According to WC, hexagonal tin(IV) oxide [P6<sub>3</sub>/mmc, No. 194] has a volume of 29.9 Å³/atom. As measured, SnO2 (P42/mnm) has a volume of 11.91 Å³/atom (diffraction).
According to MS2, In2PAs [P3m1] has a volume of 26.8 Å³/atom.
According to vdW-DF-C09, beta-trisilicon tetranitride (input structure in space group P63/m) has a volume of 10.6 Å³/atom. In experiments on it, the volume is 10.40 Å³/atom (295 K, diffraction).
At the LDA level, rhombohedral gallium monophosphide [R-3m, No. 166] (-1.6% (10-10) biaxial strain) shows a volume of 19.6 Å³/atom. When unstrained GaP (F-43m) is measured, the volume is 20.24 Å³/atom (diffraction).
According to PBEsol, TiW2 [Fmmm] has a volume of 15.7 Å³/atom.
At the PBE+D3(BJ) level, ordered W₀.₅Mo₀.₅PBr [P6̄m2] shows a volume of 18.0 Å³/atom.
At the PBE level, triclinic SnGeSi<sub>2</sub>O<sub>8</sub> [P1, No. 1] ([001] axis strained uniaxially by -0.75%) shows a volume of 18.3 Å³/atom.
At the PET-MAD-S 1.6 (machine-learned potential) level, orthorhombic CoNiAl<sub>2</sub> [Pmm2, No. 25] ([001] axis strained uniaxially by +1%) shows a volume of 12.1 Å³/atom.
At the PET-MAD-S 1.6+D3(BJ) (machine-learned potential) level, rhombohedral Sb<sub>2</sub>Se<sub>2</sub>Te [R3m, No. 160] (+1% (0001) biaxial strain) shows a volume of 29.2 Å³/atom. Experiment gives unstrained Sb2Se2Te (R3m) a volume of 28.79 Å³/atom (diffraction).
According to MACE-MPA-0 (machine-learned potential), rhombohedral PtNiCu<sub>2</sub> [R3m, No. 160] has a volume of 12.9 Å³/atom.
At the MACE-MPA-0 (machine-learned potential) level, elemental ruthenium shows a volume of 13.9 Å³/atom. In the lab, it shows a volume of 13.57 Å³/atom (diffraction).
At the rev-vdW-DF2 level, hexagonal ReSeTe [P-6m2, No. 187] shows a volume of 22.8 Å³/atom.
According to PBEsol, monoclinic Zr<sub>3</sub>Si<sub>3</sub>N<sub>8</sub> [C2, No. 5] has a volume of 11.8 Å³/atom.
At the r2SCAN level, orthorhombic TaVN<sub>2</sub> [Pmm2, No. 25] shows a volume of 9.8 Å³/atom.
At the PBE+D3 level, KO3Br [R3m] (-2% biaxial strain in the (0001) plane) shows a volume of 17.3 Å³/atom. As measured, unstrained KO3Br (R3m) has a volume of 16.95 Å³/atom (diffraction).
At the rev-vdW-DF2 level, trigonal Mo<sub>2</sub>SeTe<sub>3</sub> [P3m1, No. 156] ([0001] axis strained uniaxially by -3%) shows a volume of 23.5 Å³/atom.
According to PET-OMAD-S (machine-learned potential), tetragonal Ca<sub>2</sub>AsH [P4/mmm, No. 123] has a volume of 21.2 Å³/atom.
At the PBE level, orthorhombic TaNbP<sub>2</sub> [Pmma, No. 51] shows a volume of 16.2 Å³/atom.
At the SevenNet-l3i5 (machine-learned potential) level, tetragonal Mn<sub>3</sub>IrN [P-4m2, No. 115] (remark: doubtful) shows a volume of 11.9 Å³/atom. When Mn3IrN (Pm-3m) is measured, the volume is 11.98 Å³/atom (diffraction).
According to PBE, LaYAl2O6 [I-42m] has a volume of 10.7 Å³/atom.
At the LDA level, InAlS3 [P63/mmc] shows a volume of 20.0 Å³/atom.
According to PBE, trigonal TiTaNbC<sub>3</sub> [P-3m1, No. 164] (P-3m1 site ordering, fraction of unlike pairs = 33%) has a volume of 10.9 Å³/atom.
At the MACE-MPA-0 (machine-learned potential) level, rhombohedral ZrTi<sub>3</sub>N<sub>4</sub> [R-3m, No. 166] (-0.8% (0001) biaxial strain) shows a volume of 10.1 Å³/atom.
At the PET-OMat-S (machine-learned potential) level, NaYZr2O6 [Amm2] (at 1.5 GPa) shows a volume of 14.1 Å³/atom.
At the r2SCAN level, K5NaS3 [P-62m] shows a volume of 32.6 Å³/atom.
At the PBE level, orthorhombic BST 50/50 [Amm2, No. 38] shows a volume of 12.8 Å³/atom.
According to r2SCAN, InB3N2As2 [R3m] (at 4 GPa) has a volume of 12.1 Å³/atom.
According to GFN1-xTB (tight binding), monoclinic Ga<sub>6</sub>N<sub>5</sub>P [Cm, No. 8] has a volume of 14.6 Å³/atom.
According to PBEsol, CrMn2Te3 [C2/m] has a volume of 21.0 Å³/atom.
According to r2SCAN, tetragonal CaPd<sub>2</sub>Ge<sub>2</sub> [I4/mmm, No. 139] (+3% (001) biaxial strain) has a volume of 19.2 Å³/atom.
According to PET-OMat-S (machine-learned potential), orthorhombic Fe<sub>3</sub>NiB<sub>2</sub> [Cmcm, No. 63] (+1% (001) biaxial strain) has a volume of 9.1 Å³/atom.
According to r2SCAN, orthorhombic In<sub>2</sub>GaSb<sub>3</sub> [Imm2, No. 44] has a volume of 33.0 Å³/atom.